Simulation summary

Au2PdSn3 (P-3m1) / MACE-MPA-0 (machine-learned potential) / elastic tensor component C44 23.68 GPa
AgMo₃ (P4/mmm) / PET-MAD-S 1.6 (machine-learned potential) (remark: doubtful: it relaxed to a cell whose proportions differ from the given one's by over 8%) / elastic tensor component C44 81.49 GPa / Hill-averaged Poisson ratio 0.345 / longitudinal sound velocity v_l (polycrystalline) 4.700 km s⁻¹ / transverse acoustic velocity v_T in polycrystalline form 2.284 km s⁻¹ / Debye characteristic temperature from elastic data 302.0 K
Ta3NbAl8 (P3m1) / PET-OMat-S (machine-learned potential) / elastic tensor component C44 69.94 GPa / Hill-averaged Poisson ratio 0.266 / longitudinal sound velocity v_l (polycrystalline) 5.691 km s⁻¹ / transverse acoustic velocity v_T in polycrystalline form 3.213 km s⁻¹ / Debye characteristic temperature from elastic data 423.6 K
Au₂BiAlO₄ (P3̄m1) / MACE-MPA-0 (machine-learned potential) / elastic tensor component C44 22.61 GPa / Hill-averaged Poisson ratio 0.396 / longitudinal sound velocity v_l (polycrystalline) 3.860 km s⁻¹ / transverse acoustic velocity v_T in polycrystalline form 1.605 km s⁻¹ / Debye characteristic temperature from elastic data 221.1 K
β-brass (CuZn) / GGA-PBE / elastic tensor component C44 83.32 GPa / Hill-averaged Poisson ratio 0.367; vs measured: C44 82 GPa (B2, single crystal, 298 K), Poisson's ratio 0.356 (298 K, adiabatic, Hill average of single-crystal elastic constants, ultrasonic)
InSbNAs (P3m1) / PET-OMat-S (machine-learned potential) / elastic tensor component C44 19.35 GPa / Hill-averaged Poisson ratio 0.410 / longitudinal sound velocity v_l (polycrystalline) 3.608 km s⁻¹ / transverse acoustic velocity v_T in polycrystalline form 1.409 km s⁻¹ / Debye characteristic temperature from elastic data 166.3 K
ordered AlAs₀.₇₅P₀.₂₅ (P3m1) / GFN1-xTB (tight binding) / elastic tensor component C44 24.08 GPa / Hill-averaged Poisson ratio 0.307 / calculated Vickers hardness (empirical relation) 4.543 GPa / longitudinal sound velocity v_l (polycrystalline) 5.553 km s⁻¹ / transverse acoustic velocity v_T in polycrystalline form 2.930 km s⁻¹ / Debye characteristic temperature from elastic data 350.5 K
ZrSe₂ (P3̄m1) / MACE-MPA-0+D3(BJ) (machine-learned potential) / elastic tensor component C44 10.46 GPa / Hill-averaged Poisson ratio 0.192
Li2Mg4PtNi (R-3m) / PET-OMat-S (machine-learned potential) / elastic tensor component C44 27.40 GPa
Na6SbBi (P-6m2) / PET-MAD-S 1.6 (machine-learned potential) / elastic tensor component C44 6.40 GPa / Hill-averaged Poisson ratio 0.266 / longitudinal sound velocity v_l (polycrystalline) 3.253 km s⁻¹ / transverse acoustic velocity v_T in polycrystalline form 1.837 km s⁻¹ / Debye characteristic temperature from elastic data 196.0 K
fcc Hf / GGA-PBEsol / elastic tensor component C44 68.06 GPa
Fe₂CoNi₂ (R3̄m) / MEAM (force field) / elastic tensor component C44 55.35 GPa / Hill-averaged Poisson ratio 0.339 / longitudinal sound velocity v_l (polycrystalline) 5.824 km s⁻¹ / transverse acoustic velocity v_T in polycrystalline form 2.875 km s⁻¹ / Debye characteristic temperature from elastic data 427.6 K
ordered Si₀.₃Ge₀.₇ (R3m) / PET-OMAD-S (machine-learned potential) / elastic tensor component C44 38.29 GPa / Hill-averaged Poisson ratio 0.247 / calculated Vickers hardness (empirical relation) 6.518 GPa / longitudinal sound velocity v_l (polycrystalline) 5.335 km s⁻¹ / transverse acoustic velocity v_T in polycrystalline form 3.093 km s⁻¹ / Debye characteristic temperature from elastic data 365.8 K
CsPbI₃ (Pm3̄m), constrained to the CsPbBr₃ lattice / GGA-PBEsol / elastic tensor component C44 3.85 GPa / Hill-averaged Poisson ratio 0.356
ordered CdS₀.₅Se₀.₂₅Te₀.₂₅ (P3m1) / SevenNet-0+D3(BJ) (machine-learned potential) / elastic tensor component C44 9.49 GPa / Hill-averaged Poisson ratio 0.397 / longitudinal sound velocity v_l (polycrystalline) 3.484 km s⁻¹ / transverse acoustic velocity v_T in polycrystalline form 1.441 km s⁻¹ / Debye characteristic temperature from elastic data 159.3 K
CaMn₃Te₄ (P3̄m1) / PET-OMat-S (machine-learned potential) (remark: not the ground state) / elastic tensor component C44 22.24 GPa
CsCl-type ScAg / GGA-PBEsol / elastic tensor component C44 48.31 GPa / temperature of fusion (T_fus) 1536 K / Hill-averaged Poisson ratio 0.350 / longitudinal sound velocity v_l (polycrystalline) 4.505 km s⁻¹ / transverse acoustic velocity v_T in polycrystalline form 2.164 km s⁻¹ / Debye characteristic temperature from elastic data 269.8 K; vs measured: melting point 1523 K (polycrystal, DTA on heating)
TaN (P6̄m2), constrained to the WN lattice / PET-OMAD-S (machine-learned potential) / elastic tensor component C44 220.8 GPa
LaPd₂Si₃ (P6/mmm) / GGA-PBEsol / elastic tensor component C44 40.99 GPa / Hill-averaged Poisson ratio 0.370 / longitudinal sound velocity v_l (polycrystalline) 5.068 km s⁻¹ / transverse acoustic velocity v_T in polycrystalline form 2.304 km s⁻¹ / Debye characteristic temperature from elastic data 301.3 K
B₂Al₄AsPSb₄ (P3m1) / PET-OMAD-S+D3(BJ) (machine-learned potential) / elastic tensor component C44 25.59 GPa / Hill-averaged Poisson ratio 0.307 / calculated Vickers hardness (empirical relation) 4.906 GPa / longitudinal sound velocity v_l (polycrystalline) 5.070 km s⁻¹ / transverse acoustic velocity v_T in polycrystalline form 2.676 km s⁻¹ / Debye characteristic temperature from elastic data 317.7 K
ordered W₀.₅Mo₀.₅S₁.₇₅Se₀.₂₅ (P3m1) / MACE-MPA-0+D3(BJ) (machine-learned potential) / elastic tensor component C44 11.72 GPa / Hill-averaged Poisson ratio 0.255
ordered Hg₀.₅Zn₀.₅S₀.₅Se₀.₅ (R3m) / Stillinger-Weber (force field) / elastic tensor component C44 25.21 GPa / Hill-averaged Poisson ratio 0.334 / longitudinal sound velocity v_l (polycrystalline) 3.942 km s⁻¹ / transverse acoustic velocity v_T in polycrystalline form 1.967 km s⁻¹ / Debye characteristic temperature from elastic data 228.5 K
bcc Sc / AM05 / elastic tensor component C44 36.73 GPa / Hill-averaged Poisson ratio 0.394; vs measured: Sc (hcp, α, P63/mmc): Poisson's ratio 0.279 (298 K)
Fe₁₃Mn₃ (P4/mmm) / PET-OMat-S (machine-learned potential) / elastic tensor component C44 109.2 GPa / Hill-averaged Poisson ratio 0.268 / longitudinal sound velocity v_l (polycrystalline) 5.633 km s⁻¹ / transverse acoustic velocity v_T in polycrystalline form 3.172 km s⁻¹ / Debye characteristic temperature from elastic data 468.8 K
ordered Sn₀.₂₅Si₀.₂₅Ge₀.₅ (P4̄m2) / RPBE / elastic tensor component C44 46.11 GPa / Hill-averaged Poisson ratio 0.209 / calculated Vickers hardness (empirical relation) 5.620 GPa / longitudinal sound velocity v_l (polycrystalline) 4.747 km s⁻¹ / transverse acoustic velocity v_T in polycrystalline form 2.878 km s⁻¹ / Debye characteristic temperature from elastic data 315.7 K
KNa₄AuSb₂ (R3̄m) / SevenNet-0+D3(BJ) (machine-learned potential) / elastic tensor component C44 3.76 GPa / Hill-averaged Poisson ratio 0.381 / longitudinal sound velocity v_l (polycrystalline) 2.658 km s⁻¹ / transverse acoustic velocity v_T in polycrystalline form 1.165 km s⁻¹ / Debye characteristic temperature from elastic data 129.7 K
Zn₆S₅Te (P3m1) / SevenNet-l3i5 (machine-learned potential) / elastic tensor component C44 16.87 GPa / Hill-averaged Poisson ratio 0.346 / longitudinal sound velocity v_l (polycrystalline) 4.606 km s⁻¹ / transverse acoustic velocity v_T in polycrystalline form 2.236 km s⁻¹ / Debye characteristic temperature from elastic data 268.1 K
Nb4CN3 (P-3m1) / SevenNet-0 (machine-learned potential) / elastic tensor component C44 98.28 GPa
rock-salt HfN (Fm-3m) / GGA-PBE / elastic tensor component C44 124.7 GPa / Hill-averaged Poisson ratio 0.251 / longitudinal sound velocity v_l (polycrystalline) 5.915 km s⁻¹ / transverse acoustic velocity v_T in polycrystalline form 3.413 km s⁻¹ / Debye characteristic temperature from elastic data 498.9 K; vs measured: C44 150 GPa (295 K, neutron scattering), Poisson's ratio 0.25 (cubic), Debye temperature 421 K (B1, calorimetric, computed per mole of metal atoms only, low-temperature specific heat)
Li4CoCuIn2 (R3m) / MACE-MPA-0 (machine-learned potential) / elastic tensor component C44 24.97 GPa
GeSc₂Te₄ (I4̄m2) / GGA-PBEsol / elastic tensor component C44 23.54 GPa
Hg3S2Se (P3m1) / r²SCAN (remark: doubtful) / elastic tensor component C44 11.98 GPa / Hill-averaged Poisson ratio 0.385 / longitudinal sound velocity v_l (polycrystalline) 3.111 km s⁻¹ / transverse acoustic velocity v_T in polycrystalline form 1.346 km s⁻¹ / Debye characteristic temperature from elastic data 150.6 K